DFT results

We ran SevenNet-l3i5 (machine-learned potential) on ordered RuSi0.25Ge0.75 (space group Pm) (at 6 GPa) and found that its atomic volume is 14.4 Å3/atom. We ran DFT (PBEsol) on HfZr5N6 (space group Cm) (-2.4% biaxial strain in the (001) plane) and found that its atomic volume is 11.4 Å3/atom. When RbBi2 (space group Fd-3m) is calculated with PET-OMAD-S (machine-learned potential), the atomic volume is 35.9 Å3/atom. We ran SevenNet-l3i5 (machine-learned potential) on Pb3Sc2O5F2 (space group I4/mmm) and found that its atomic volume is 15.6 Å3/atom. When ordered SrZr0.5Ti0.5O3 (space group I4/m) (at 6 GPa) is calculated with DFT (PBE), the atomic volume is 12.8 Å3/atom. When HfTiS4 (space group P-4m2) is calculated with PET-MAD-S 1.6 (machine-learned potential), the atomic volume is 19.8 Å3/atom. We ran GFN1-xTB (tight binding) on titania(B) (space group C2/m) (-3% biaxial strain in the (001) plane) and found that its atomic volume is 10.2 Å3/atom. Experiment gives unstrained TiO2 (P42/mnm) a volume of 10.39 Å³/atom (300 K, diffraction). When K2BaGeO4 (space group I-4) (at 12 GPa) is calculated with PET-OMat-S (machine-learned potential), the atomic volume is 16.3 Å3/atom. We ran MACE-MPA-0 (machine-learned potential) on niobium metal (space group Im-3m) and found that its atomic volume is 18.2 Å3/atom. In experiments on Nb (Im-3m), the volume is 18.07 Å³/atom (diffraction). We ran DFT-LDA on InGa4P4Sb (space group R3m) (+0.5% uniaxial strain along [0001]) and found that its atomic volume is 22.5 Å3/atom. When CsCl-type YCu is calculated with DFT (PBE), the atomic volume is 21.1 Å3/atom. We ran DFT (PBEsol) on Zr2Cr2WRe (space group C2/m) and found that its atomic volume is 16.1 Å3/atom. When indium(III) nitride (space group P-6m2) is calculated with r2SCAN+D4, the atomic volume is 13.0 Å3/atom. Experiment gives InN (P63mc) a volume of 15.39 Å³/atom (diffraction). When β-brass (CuZn) (space group Pm-3m) is calculated with MACE-MPA-0 (machine-learned potential), the atomic volume is 13.0 Å3/atom. In experiments on it, the volume is 12.77 Å³/atom (diffraction). When Li3AgMn2O6 (space group C2/m) is calculated with PBE+U, the atomic volume is 9.8 Å3/atom. When MnCo3 (space group R-3m) (-1.5% biaxial strain in the (0001) plane) is calculated with MEAM (force field), the atomic volume is 11.0 Å3/atom. We ran PET-OMAD-S (machine-learned potential) on yttrium tantalate (space group P-4m2) (at 2.5 GPa) and found that its atomic volume is 11.0 Å3/atom. Experimentally, YTaO4 (P2/c) at ambient pressure has a volume of 12.25 Å³/atom (diffraction). We ran DFT (PBEsol) on HfTaO4 (space group P2_1/c) and found that its atomic volume is 12.0 Å3/atom. We ran MACE-MPA-0 (machine-learned potential) on LuScAl2O6 (space group P2_1/c) and found that its atomic volume is 11.2 Å3/atom. We ran DFT-LDA on ordered Mg0.5Zn0.5O (space group C2/m) and found that its atomic volume is 9.2 Å3/atom. When TiSi2O6 (space group C222) (C222 order with 33% unlike pairs) is calculated with DFT-LDA, the atomic volume is 15.3 Å3/atom. When ordered Ba0.5Ca0.5NbO3 (space group Fm-3m) is calculated with DFT (PBEsol), the atomic volume is 13.1 Å3/atom. We ran PET-MAD-S 1.6+D3(BJ) (machine-learned potential) on ZrSnS4 (space group P2/m) and found that its atomic volume is 23.0 Å3/atom. When TaC (space group P63/mmc) is calculated with DFT (PBEsol), the atomic volume is 12.9 Å3/atom. When TaC (Fm-3m) is measured, the volume is 11.04 Å³/atom (diffraction).